DFT results

[r²SCAN] TaCrAlC (P-3m1), at 15 GPa: lattice constant a = 2.917 Å, lattice constant c = 12.91 Å, density = 9.492 g/cm³, mean distance to the nearest neighbour = 2.175 Å
[GGA-PBEsol] B1 lithium chloride, -1% isotropic strain within the (001) plane: volume = 16.0 Å³ per atom [observed: unstrained LiCl (Fm-3m): volume = 17.00 Å³/atom (diffraction)]
[GGA-PBEsol] W2MoSi6 (Fmmm), [001] axis strained by +1.5%, remaining dimensions unchanged: density of states within about 0.2 eV of the Fermi level = 0.082 states/eV per atom, energy relative to the unstrained cell = 4.503 meV/atom, uniaxial stress, positive in tension = 7.059 GPa
[PW91] ordered Ge0.25Si0.75O2 (P3): mean electron effective mass = 1.31 electron masses
[LDA] PbFCl-type SrFCl: theoretical smallest direct gap = 5.553 eV
[GLLB-SC] ScAlSi2O7 (C2), +0.75% isotropic strain within the (100) plane: hole mass (harmonic mean over directions) = 2.856 m_e
[optB88-vdW] PbBrI (R3m), +2.4% (0001) biaxial strain, out-of-plane dimension fixed: theoretical smallest direct gap = 2.450 eV
[GGA-PBEsol] ScZnInO4 (R3m): volume = 12.5 Å³ per atom
[GGA-PBEsol] TiGeSi2O8 (P3m1), at 5 GPa: hole mass (harmonic mean over directions) = 1.852 m_e
[LDA] Ti4CN3 (C2/m): density of states within about 0.2 eV of the Fermi level = 0.366 states/eV per atom
[PET-OMat-S (machine-learned potential)] CdRhGe3 (I4mm): bulk modulus = 78 GPa
[GGA-PBE] indium monosulfide, 2D slab: electron affinity = 3.66 eV
[HSE] cesium hexaiodostannate (Fm-3m): theoretical band gap = 0.74 eV
[GGA-PBE] diamond cubic Si (Fd-3m): shear modulus (Hill average) = 62.12 GPa, Young's modulus (Hill average) = 151.1 GPa, elastic constant C11 = 152.6 GPa, elastic constant C12 = 56.71 GPa, elastic constant C44 = 73.89 GPa [observed: shear modulus = 64.1 GPa, Young's modulus = 165 GPa (single crystal, whisker), C11 = 165.78 GPa (single crystal, 298 K), C12 = 63.94 GPa (diamond, single crystal), C44 = 79.6 GPa (single crystal, 298 K, adiabatic)]
[GGA-PBE] CsScSeTe (Fmmm), with the lattice vectors of CsAlSeTe: mean electron effective mass = 0.90 electron masses
[PBE+D3(BJ)] Ag5CuBi2 (Pm): density of states within about 0.2 eV of the Fermi level = 0.320 states/eV per atom